Computed values

Crystal & Space group & System & Functional & Calculated VBM–CBM gap [eV] & expt. \\
\hline
GaAs & - & +1.5% isotropic strain within the (110) plane & PBEsol+D3(BJ) & 0.3 & unstrained GaAs (sphalerite, F-43m): band gap 1.42 eV (298 K) \\
ordered In$_{0.625}$Ga$_{0.375}$Se & C2, no. 5 & in the In$_{5}$Ga$_{3}$Te$_{8}$ lattice & AM05 & 0.9 & - \\
CsLiAu2Cl6 & I-4m2 & at 1.5 GPa & MS2 & 0.2 & - \\
ZrSi$_{5}$N$_{8}$ & Pm, no. 6 & -1.5% isotropic strain within the (010) plane & DFT-PBE & 2.8 & - \\
LaBa$_{2}$NbO$_{6}$ & Amm2, no. 38 & in the LaPb$_{2}$NbO$_{6}$ lattice & HSE06@PBE & 4.6 & - \\
MoCoNiCu & I$\bar{4}$m2, no. 119 & sheared by +1.5% between the [110] and [001] axes & DFT-PBE & 0.0 & - \\
ordered MoS$_{1.5}$Se$_{0.5}$ & P3m1, no. 156 & - & rSCAN & 0.8 & MoS1.5Se0.5 (alloy, P63/mmc): optical gap 1.79 eV (1 layer, photoluminescence) \\
NaCl & - & +3% axial strain in the [111] direction & PBEsol+D3 & 4.9 & unstrained NaCl (cubic, Fm-3m): band gap 8.8 eV \\
GaAlNP & Cm, no. 8 & -3% isotropic strain within the (010) plane & DFT-PBEsol & 0.5 & - \\
HfZrTi2Si8 & Cm & -0.5% biaxial strain in the (001) plane & DFT-PBE & 0.0 & - \\
NbMoSe$_{4}$ & Pmma, no. 51 & under 2 GPa & optB88-vdW & 0.0 & - \\
Be$_{2}$BiI & P3m1, no. 156 & - & DFT-HSE06 & 0.3 & - \\
CaZn2Si2 & Imm2 & - & DFT-PBEsol & 0.0 & - \\
SrCaRu$_{2}$O$_{6}$ & I$\bar{4}$2m, no. 121 & +1% axial strain in the [100] direction & DFT-r2SCAN & 0.0 & - \\
Ba$_{2}$ZrTiO$_{6}$ & P4mm, no. 99 & P4mm symmetry prior to optimization & GW (G0W0@PBE) & 3.9 & Ba2ZrTiO6 (alloy, Pm-3m): band gap 3.3 eV (diffuse reflectance) \\
InOCl & - & nanosheet, +1.2% in-plane biaxial strain & DFT-HSE06 & 3.9 & - \\